First-principles data

r²SCAN gives Co2 Mn1 O6 (C2/m) a maximum local magnetic moment of 2.36 μ_B, a magnetisation μ0M of 0.00 T, a magnitude of the spin polarization at the Fermi level of 0.0 % and a ferromagnetic stabilization energy relative to the lowest competing magnetic order of -6 meV per magnetic atom.

r2SCAN+rVV10 gives Ca2 H3 (P-3m1) a maximum local magnetic moment of 0.04 μ_B, a magnetisation μ0M of 0.09 T and a magnitude of the spin polarization at the Fermi level of 37 %.

r2SCAN+rVV10 gives As4 Fe1 Ga4 Se1 (Cm) a maximum local magnetic moment of 3.23 μ_B, a magnetisation μ0M of 0.00 T and a ferromagnetic stabilization energy relative to the lowest competing magnetic order of -97.6 meV per magnetic atom.

r2SCAN+rVV10 predicts that Ir2 Li2 Mg1 (I4/mmm) (remark: the magnetic order is undecided) has a maximum local magnetic moment of 0.17 μ_B, a magnetisation μ0M of 0.05 T, a magnitude of the spin polarization at the Fermi level of 10 % and a ferromagnetic stabilization energy relative to the lowest competing magnetic order of 0.8 meV per magnetic atom.

r2SCAN+rVV10 predicts that ThAl (Cmcm) (remark: the magnetic order is undecided) has a maximum local magnetic moment of 0.15 μ_B, a magnetisation μ0M of 0.10 T, a magnitude of the spin polarization at the Fermi level of 20 % and a ferromagnetic stabilization energy relative to the lowest competing magnetic order of 7 meV per magnetic atom.

r²SCAN predicts that Li1 Te3 Zr2 (R3m) (remark: the magnetic order is undecided) has a maximum local magnetic moment of 0.13 μ_B, a magnetisation μ0M of 0.02 T, a magnitude of the spin polarization at the Fermi level of 35 % and a ferromagnetic stabilization energy relative to the lowest competing magnetic order of 2.8 meV per magnetic atom.

r²SCAN gives B4 Fe2 Mn1 (Immm) a maximum local magnetic moment of 2.41 μ_B, a magnetisation μ0M of 0.00 T, a magnitude of the spin polarization at the Fermi level of 0.0 % and a ferromagnetic stabilization energy relative to the lowest competing magnetic order of -34 meV per magnetic atom.

r2SCAN+rVV10 predicts that Cr1 In1 Se6 Sn2 (P-31m) has a maximum local magnetic moment of 2.80 μ_B, a magnetisation μ0M of 0.00 T, a magnitude of the spin polarization at the Fermi level of 0.0 % and a ferromagnetic stabilization energy relative to the lowest competing magnetic order of -5 meV per magnetic atom.

r2SCAN+rVV10 predicts that Lu7Ru2Te2 (Imm2) (remark: the magnetic order is undecided) has a maximum local magnetic moment of 0.17 μ_B, a magnetisation μ0M of 0.05 T and a magnitude of the spin polarization at the Fermi level of 15 %.

r2SCAN+U gives NiSiF6 (R-3) (remark: the magnetic order is undecided) a maximum local magnetic moment of 1.78 μ_B, a magnetisation μ0M of 0.27 T and a ferromagnetic stabilization energy relative to the lowest competing magnetic order of 0.0 meV per magnetic atom.

r2SCAN+rVV10 predicts that LuHf2Nb3In2 (P4/mmm) has a maximum local magnetic moment of 0.13 μ_B, a magnetisation μ0M of 0.01 T, a magnitude of the spin polarization at the Fermi level of 0.0 % and a ferromagnetic stabilization energy relative to the lowest competing magnetic order of 9 meV per magnetic atom.

r²SCAN gives Sr2MgGe2 (P4/mbm) a maximum local magnetic moment of 0.05 μ_B, a magnetisation μ0M of 0.04 T and a magnitude of the spin polarization at the Fermi level of 21 %.

r2SCAN+rVV10 gives Pt1 Rb1 (Cmcm) (remark: the magnetic order is undecided) a maximum local magnetic moment of 0.12 μ_B, a magnetisation μ0M of 0.02 T, a magnitude of the spin polarization at the Fermi level of 30 % and a ferromagnetic stabilization energy relative to the lowest competing magnetic order of 2.8 meV per magnetic atom.

As measured, Ca2CoSi2O7 (P-421m) has an ordered moment of 3.1 μB (for Co, give or take 0.2, at 2 K, by neutron diffraction, on a single crystal). r²SCAN gives melilite-type Ca2CoSi2O7 a maximum local magnetic moment of 2.44 μ_B, a magnetisation μ0M of 0.00 T and a ferromagnetic stabilization energy relative to the lowest competing magnetic order of -6 meV per magnetic atom.

r2SCAN+D3 predicts that NbAs2S2 (P3m1) has a maximum local magnetic moment of 0.22 μ_B, a magnetisation μ0M of 0.05 T, a magnitude of the spin polarization at the Fermi level of 55 % and a ferromagnetic stabilization energy relative to the lowest competing magnetic order of 1 meV per magnetic atom.

r²SCAN gives Co3 Mn1 Sn1 V1 (C2/m) a maximum local magnetic moment of 3.50 μ_B, a magnetisation μ0M of 1.05 T, a magnitude of the spin polarization at the Fermi level of 100 % and a ferromagnetic stabilization energy relative to the lowest competing magnetic order of 66 meV per magnetic atom.